First-principles data

HSE06 predicts that CdFr2H4 (I4/mmm) (sheared by +1.8% between the [001] and [110] axes) (remark: without LO-TO splitting) has a highest Γ-point phonon frequency of 1074 cm^-1.

SCAN0 gives In2CdCu2Se5 (Cm) a calculated direct gap Eg,dir of 1.376 eV.

In the lab, CdSiO3 (P21/c) shows a band gap of 5.1 eV (powder, 10 K, synchrotron UV-VUV luminescence excitation edge). evGW@r²SCAN gives CdSiO3 (Ibam) a calculated direct gap Eg,dir of 5.676 eV.

PBEsol+D3 gives In2ZnS2Se2 (P1) a CBM effective mass of 0.13 m0.

AM05 predicts that HfSH2 (Pmn21) (remark: doubtful: it includes the strain energy of another functional's geometry) has a heat of formation of -0.9 eV per atom.

HSE12 predicts that ZrInAgSe3 (P2_1/m) has a calculated bandgap energy of 1.2 eV.

r2SCAN predicts that Sr2RuGa (R3m) has an average DOS within approximately ±0.2 eV of the Fermi level of 0.819 states/eV per atom, an orientationally averaged unscreened plasma frequency of 3.770 eV, an ab-plane unscreened plasma frequency of 4.052 eV, an intraband plasma energy for polarisation parallel to the c axis of 3.130 eV, an orientation-averaged ρλ product of 15.96 10⁻¹⁶ Ω m² and a ρ0λ within the basal plane of 14.56 10⁻¹⁶ Ω m².

Measurements on unstrained Lu2Si2O7 (C2/m) find an optical gap of 7.15 eV (10 K, exciton peak in synchrotron VUV luminescence excitation). DD-RSH-CAM+SOC gives Lu2Si2O7 (C2/m) (+3% biaxial strain in the (100) plane, other dimensions held) a calculated direct gap Eg,dir of 8.466 eV.